Simulation summary

Task: estimate the HSE06 result for HfPRh (space group P31m).
Answer: electronic density of states near the Fermi level (within about 0.4 eV) 0.322 states/eV per atom

Task: estimate the HSE06 result for the (010) surface of Cd5Se3Te2 (space group R3m) (8.8 Å film).
Answer: γ_surf 0.2 J m-2

Task: estimate the HISS result for the (100) surface of TiIn3 (space group I4/mmm) (4.2 Å film).
Answer: vacuum work function 4.1 eV

Q: What does PBEsol give for GaGeO3 (space group P-31m)?
A: The formation energy is -1.7 eV per atom.

Q: What does PBEsol give for tetragonal potassium azide?
A: The bulk modulus B is 23 GPa.
In experiments on it, the bulk modulus is 18.6 GPa (powder, X-ray equation of state).

Task: estimate the LDA result for Ca substituting for Zn in rock-salt ZnO (space group Fm-3m) (1 in 27) (remark: doubtful: it includes the strain energy of another functional's geometry).
Answer: substitution energy -3.2 eV

Task: estimate the HSEsol result for the (010) surface of As2Cs2In2O (space group C2/m) (4.3 Å film).
Answer: calculated Eg (direct) 1.376 eV

Task: estimate the HSE12 result for the (010) surface of AsBa2GeN (space group P21/m) (4.2 Å film).
Answer: calculated E_gap 1.4 eV

Q: What does PBEsol give for the neutral point defect Ta(Si) in CoSiTa4 (space group I422) (24-atom cell, from the pure elements)?
A: The defect formation energy is 4.1 eV.

Q: What does PBEsol give for the (11-20) surface of Al2C2NbZr3 (space group P3m1) (6.5 Å film)?
A: The vacuum work function is 3.1 eV.

Task: estimate the r2SCAN result for O4SbSc (space group P21/c).
Answer: a-axis length 5.715 Å, cell length b 4.734 Å, lattice parameter c 5.659 Å, crystal density 5.379 g/cc, average nearest-neighbor distance ⟨dNN⟩ 1.991 Å and interaxial angle β in the conventional cell 111.5 degrees

Q: What does B3PW91 give for the point defect Ba(Cs) (8-fold site) in Cs3H5Mn (space group I4/mcm) (1 in 12)?
A: The calculated widest band gap in the vicinity of the Fermi level is 2.579 eV, the total spin moment ms of the cell is 19 μB and the largest on-site spin moment is 4.369 μB.